Computed values

Li2BaGeSeS3 (Cm) by hybrid DFT (HSE06) => calculated direct gap E_g^dir 2.96 eV, calculated band gap including spin-orbit coupling 2.96 eV
MgGeO3 ilmenite by hybrid DFT (HSE06) => calculated direct gap E_g^dir 6.08 eV, calculated band gap including spin-orbit coupling 5.94 eV; vs observed: MgGeO3 (Pbca): optical gap = 5.68 eV (polycrystal, 295 K, diffuse reflectance)
C6H9NO3 (Pca21) by r²SCAN+rVV10 => calculated direct gap E_g^dir 5.08 eV
VMo2Se2S4 (P3m1) by hybrid DFT (HSE06) => calculated direct gap E_g^dir 1.38 eV
KBa4B3N6 (Im-3m) by hybrid DFT (HSE06) => calculated direct gap E_g^dir 3.67 eV, calculated band gap including spin-orbit coupling 3.04 eV
ZrSe3 (P21/m) by GW (G₀W₀@r²SCAN) => calculated direct gap E_g^dir 1.56 eV, renormalisation factor Z at the valence-band maximum 0.77, quasiparticle renormalization factor Z at the CBM 0.77, calculated band gap including spin-orbit coupling 1.22 eV, calculated direct gap E_g,dir with spin-orbit coupling included 1.46 eV; vs observed: optical gap = 1.25 eV (ZrSe3 type)
CuScSnS3 (P21/m) by DFT (r2SCAN) => calculated direct gap E_g^dir 1.07 eV, calculated band gap including spin-orbit coupling 1.03 eV
Ba2Te3O10 (C2/m) by hybrid DFT (HSE06) => calculated direct gap E_g^dir 1.41 eV, calculated band gap including spin-orbit coupling 1.38 eV, calculated direct gap E_g,dir with spin-orbit coupling included 1.41 eV
RbMnBr4 (C2/c) by hybrid DFT (HSE06) => calculated direct gap E_g^dir 1.03 eV
C18H30O2 (P-1) by hybrid DFT (HSE06) => calculated direct gap E_g^dir 4.52 eV, calculated band gap including spin-orbit coupling 4.40 eV
GeNb2Te4 (P21/c) by hybrid DFT (HSE06) => calculated direct gap E_g^dir 0.48 eV, calculated band gap including spin-orbit coupling 0.22 eV, calculated direct gap E_g,dir with spin-orbit coupling included 0.45 eV
monoclinic Na2CO3 by hybrid DFT (HSE06) => calculated direct gap E_g^dir 6.06 eV, calculated band gap including spin-orbit coupling 6.01 eV
KAmAsS4 (P21/m) by hybrid DFT (HSE06) => calculated direct gap E_g^dir 0.93 eV
CaGa4O7 (Pmn21) by hybrid DFT (HSE06) => calculated direct gap E_g^dir 4.49 eV, calculated band gap including spin-orbit coupling 4.47 eV
LiEu4(CN2)3I3 (P63/mmc) by DFT (r2SCAN) => calculated direct gap E_g^dir 0.47 eV, calculated band gap including spin-orbit coupling 0.27 eV
NaPaBr4 (C2/m) by r²SCAN+rVV10 => calculated direct gap E_g^dir 0.74 eV, calculated band gap including spin-orbit coupling 0.57 eV
Cs3CaMg2Cl9 (P-3m1) by r²SCAN+rVV10 => calculated direct gap E_g^dir 5.90 eV
Gd3Au3Sb4 (I-43d) by hybrid DFT (HSE06) => calculated direct gap E_g^dir 1.10 eV, calculated band gap including spin-orbit coupling 0.83 eV
Li4AlCrO6 (C2) by hybrid DFT (HSE06) => calculated direct gap E_g^dir 2.06 eV
CoMnS4 (P21/c) by hybrid DFT (HSE06) => calculated direct gap E_g^dir 1.20 eV
LiSr2AtO6 (C2/m) by hybrid DFT (HSE06) => calculated direct gap E_g^dir 2.82 eV, calculated band gap including spin-orbit coupling 2.85 eV, calculated direct gap E_g,dir with spin-orbit coupling included 2.88 eV
Rb2Gd4Cu4S9 (C2/m) by hybrid DFT (HSE06) => calculated direct gap E_g^dir 1.93 eV; vs observed: optical gap = 1.94 eV (at an unstated temperature, by diffuse reflectance)
AmVO4 (Fddd) by hybrid DFT (HSE06) => calculated direct gap E_g^dir 3.11 eV
CaCuF5 (C2/c) by hybrid DFT (HSE06) => calculated direct gap E_g^dir 3.58 eV